Task: estimate the r2SCAN meta-GGA result for the In_Ga defect (site 2 of 2) in ordered Ga0.4Al0.6As (Cm) (1/6 substitution).
Answer: length of lattice vector a 6.985 Å, lattice constant b 4.034 Å, c-axis length 16.60 Å, mean distance between the dopant and its 4 nearest neighbours 2.605 Å and relative variation of the volume per atom 1.491 %

Q: What does DFT (PBEsol) give for Hf2CN (Pmmn)?
A: The length of lattice vector a is 3.222 Å, the lattice constant b is 4.541 Å, the c-axis length is 6.447 Å, the theoretical density is 13.49 g/cm^3, the mean nearest-neighbor separation is 2.257 Å and the shortest interatomic distance d_min is 2.243 Å.

Q: What does DFT (PBE) give for the Cl_Se defect in HgCd2S2Se (P3m1) (1/4 substitution)?
A: The length of lattice vector a is 4.293 Å, the c-axis length is 10.54 Å, the mean distance between the dopant and its 4 nearest neighbours is 2.838 Å and the relative variation of the volume per atom is 1.514 %.

Experiment gives TiAl (P4/mmm) a density of 3.9 g/cm³.
Q: What does DFT (PBEsol) give for TiAl (Pmmm)?
A: The length of lattice vector a is 3.034 Å, the lattice constant b is 3.783 Å, the c-axis length is 8.531 Å, the theoretical density is 3.807 g/cm^3, the mean nearest-neighbor separation is 2.808 Å and the shortest interatomic distance d_min is 2.806 Å.

Q: What does DFT (PBE) give for the Au_Ni defect in AlNi (R-3m) (in-plane biaxial strain of +1.6%, (0001) orientation (pseudocubic {111}), 1-in-16 substitution)?
A: The length of lattice vector a is 2.775 Å, the c-axis length is 11.76 Å, the mean distance between the dopant and its 12 nearest neighbours is 2.717 Å and the relative variation of the volume per atom is 1.111 %.

Task: estimate the DFT (PBE) result for the Hg_In defect in Al2InN3 (Cmc2_1) (1/6 substitution).
Answer: length of lattice vector a 9.875 Å, lattice constant b 5.676 Å, c-axis length 5.241 Å, mean distance between the dopant and its 4 nearest neighbours 2.323 Å and relative variation of the volume per atom 0.677 %

Measurements on FeS2 (Pnnm) find a = 4.445, b = 5.425, c = 3.386 Å (diffraction, on the paper's own axes).
Task: estimate the DFT (PBEsol) result for orthorhombic FeS2.
Answer: length of lattice vector a 4.367 Å, lattice constant b 5.333 Å and c-axis length 3.345 Å

Task: estimate the DFT (PBE) result for Ti2NCl (P-6m2).
Answer: length of lattice vector a 2.995 Å and c-axis length 6.447 Å

Task: estimate the DFT (PBEsol) result for the Pb_Bi defect (site 1 of 2) in AlFeBi2O6 (R3) (1/8 substitution).
Answer: length of lattice vector a 5.461 Å, c-axis length 13.51 Å, mean distance between the dopant and its 6 nearest neighbours 2.544 Å and relative variation of the volume per atom -0.804 %

Task: estimate the DFT (PBEsol) result for the Sr_La defect in AlLaTe3 (I-4m2) (1/5 substitution).
Answer: length of lattice vector a 4.386 Å, c-axis length 18.91 Å, mean distance between the dopant and its 6 nearest neighbours 3.194 Å and relative variation of the volume per atom 0.661 %

Q: What does PBE+D3(BJ) give for the Ti_Bi defect in matlockite-type BiOI (1/8 substitution)?
A: The length of lattice vector a is 3.960 Å, the c-axis length is 9.104 Å, the mean distance between the dopant and its 4 nearest neighbours is 2.022 Å and the relative variation of the volume per atom is -2.208 %.

Task: estimate the r2SCAN meta-GGA result for the Sb_Ge defect (next to 4 Si) in Ge2Si (I-4m2) (25% Sb doping).
Answer: length of lattice vector a 4.079 Å, c-axis length 17.29 Å, mean distance between the dopant and its 4 nearest neighbours 2.621 Å and relative variation of the volume per atom 10.06 %